DFT results

Calculations on V<sub>3</sub>W<sub>5</sub> (Im-3m) (+1.2% [111] uniaxial strain) with DFT (PBEsol) yield a volume of 14.7 Å³/atom.
Measurements on SiC (R3m) at ambient pressure find a volume of 10.36 Å³/atom (diffraction). With DFT (r2SCAN), we obtain for SiC (P2<sub>1</sub>/m) (under 2.5 GPa) a volume of 10.4 Å³/atom.
With DFT (PBEsol), we obtain for BePb<sub>4</sub>SSe<sub>4</sub> (I4/m) a volume of 25.2 Å³/atom.
Calculations on COS (R3m) ((10-10) plane strained biaxially by +2%) with r2SCAN+D3(BJ) yield a volume of 21.5 Å³/atom.